TaS3 (C2/m): calculated and measured properties

Volume: calculated: r2SCAN+rVV10 19.63 Å³/atom; r2SCAN 20.52 Å³/atom; r2SCAN+D4 19.85 Å³/atom | measured: 19.46 Å³/atom (293 K, diffraction)